Simulation summary

| Formula | Symmetry | Case | Method | Remark | Workfunction [eV] | experimental value |
|---|---|---|---|---|---|---|
| Co₃Fe(111) surface | Pm3̄m | 4.0 Å film | GGA-PBEsol | - | 4.98 | - |
| NiCrTe₂(010) surface | Imm2 | 11.4 Å film | GGA-PBEsol | - | 4.45 | - |
| orthorhombic RuB₂(100) surface | - | 5.7 Å film | DFT-LDA | - | 5.44 | - |
| ordered Sc₀.₇₅In₀.₂₅N(112̄0) surface | R3̄m | 4.8 Å film | WC | - | 3.39 | - |
| C | - | B substituting for C in a sheet, under +2% of biaxial strain in its plane, 12.5% B | r²SCAN | doubtful | 5.58 | - |
| TiNbN2 | P-6m2 | (11-20) surface, 4.4 Å film | PW91 | - | 3.29 | - |
| C14 Laves phase Li₂Ca(101̄0) surface | P6₃/mmc | 5.3 Å film | r²SCAN | - | 2.79 | - |
| WP₂(010) surface | Cmc2₁ | 16.7 Å film | GGA-PBEsol | - | 4.96 | - |
| Si₂CGe(112̄0) surface | R3m | 5.1 Å film | GGA-PBEsol | - | 4.84 | - |
| NiTaSi(110) surface | F4̄3m | 9.9 Å film | GGA-PBE | - | 4.72 | - |
| TiMoS4 | Cm | sheet, 1 layer | DFT-LDA | - | 6.34 | - |
| LaTe₃ | - | substitutional S impurity at the Te site (5-fold site) in a sheet, 1 in 24 | WC | - | 5.32 | - |
| Cd₃Sc(0001) surface | P6₃/mmc | 9.8 Å film | GGA-PBE | - | 3.84 | - |
| B2 RhAl | Pm-3m | (110) surface, 6.4 Å film | GGA-PBE | - | 4.75 | - |
| Ta2AsP | P-6m2 | (11-20) surface, 8.3 Å film | GGA-PBEsol | - | 4.34 | - |
| Sn₄CuAu₃(100) surface | C2/m | 10.8 Å film | PW91 | - | 4.19 | - |
| CdLi₃(110) surface | Fm3̄m | 11.6 Å film | GGA-PBEsol | - | 3.44 | - |
| Mg₂Ge | - | (111)-oriented slab, about 11 Å thick, with Sn for the outermost Mg | GGA-PBE | - | 3.90 | - |
| Ru | - | (111) film, about 11 Å thick, with Rh for the outermost Ru | GGA-PBE | - | 4.94 | - |
| Al₂AgNi(010) surface | C2/m | 7.1 Å film | GGA-PBE | - | 4.41 | - |
| GeSb₂Se₂Te₂ | - | substitutional Bi impurity at the Te site (site 1 of 2) in a sheet, 1 in 8 | DFT-LDA | doubtful | 5.91 | - |
| MoN(101̄0) surface | P6₃/mmc | 12.3 Å film | GGA-PBEsol | - | 4.85 | MoN (phase not stated): work function = 5.33 eV (capacitor top electrode material) |
| IrRuO₄(100) surface | P4̄2₁m | 8.9 Å film | r²SCAN | - | 5.97 | - |
| Ag | - | (0001)-oriented slab, about 10 Å thick | r²SCAN | - | 4.42 | - |
| Pb₂W(0001) surface | P6₂22 | 5.1 Å film | DFT-LDA | - | 3.99 | - |
| Ba2Sn | Pnma | (010) surface, 5.7 Å film | GGA-PBE | - | 1.96 | - |
| InNiPdSb(100) surface | Pmn2₁ | 7.3 Å film | GGA-PBEsol | - | 4.51 | - |
| Al₄Ti | - | (100)-oriented slab, about 11 Å thick ({210} on the underlying cubic axes), with Ga for the outermost Al | GGA-PBE | - | 4.43 | - |
| TaNb2N3 | Amm2 | (010) surface, 4.4 Å film | rev-vdW-DF2 | - | 4.28 | - |
| Mo | Im-3m | (110) surface, 11.1 Å film | r²SCAN | - | 4.50 | work function = 4.95 eV ((110) face) |
| FeCl₂ | R3̄m | free-standing 2D crystal, 3 layers | rev-vdW-DF2 | - | 5.69 | - |
| SnPdZr(110) surface | F4̄3m | 6.7 Å film | vdW-DF-cx | - | 4.26 | - |